First-principles data

When 1T-SnSSe is calculated with r²SCAN, the computed Eg^dir is 1.633 eV.
When rhombohedral Cd4SeTe3 [R3m, no. 160] (P = 2 GPa) is calculated with RPBE, the computed Eg^dir is 0.516 eV.
When orthorhombic W3MoS4Se4 [Pmm2, no. 25] (P = 0.5 GPa) is calculated with GFN1-xTB (tight binding) (remark: doubtful: it relaxed to a cell whose proportions differ from the given one's by over 8%), the computed Eg^dir is 0.871 eV.
When monoclinic Sn5Ge3O8 [Cm, no. 8] is calculated with PBE0@PBE, the computed Eg^dir is 3.144 eV.
When double perovskite Na2LiAlH6 (-2% strain applied along the [110] axis) is calculated with HSE06@PBE, the computed Eg^dir is 3.866 eV.
We ran DFT-LDA on Pb2SSe [R3m] and found that its computed Eg^dir is 1.216 eV. When PbS0.5Se0.5 (alloy, Fm-3m) is measured, the band gap is 0.33 eV (300 K).
We ran LAK on monoclinic SnSi3CGe3 [Cm, no. 8] and found that its computed Eg^dir is 0.638 eV.
We ran HSE06@PBE on monoclinic ZnGeN2 [P2_1/c, no. 14] (+1% strain applied along the [100] axis) and found that its computed Eg^dir is 2.751 eV. In experiments on unstrained ZnGeN2 (Pna21), the band gap is 3.2 eV (powder, diffuse reflectance at room temperature).
When a sheet of GeP (+1.5% biaxial strain in its plane) is calculated with HSE, the computed Eg^dir is 2.558 eV.
When tetragonal Sc2S2Se [I-4m2, no. 119] (P = 1.5 GPa) is calculated with r²SCAN, the computed Eg^dir is 0.771 eV.
We ran r²SCAN on monoclinic Mn2PI [Cm, no. 8] (-3% strain applied along the [100] axis) and found that its computed Eg^dir is 1.418 eV.
When orthorhombic Ta2O5 [Cmcm, no. 63] is calculated with rev-vdW-DF2, the computed Eg^dir is 3.418 eV. In the lab, Ta2O5 (Amm2) shows a band gap of 4.0 eV (powder, diffuse reflectance).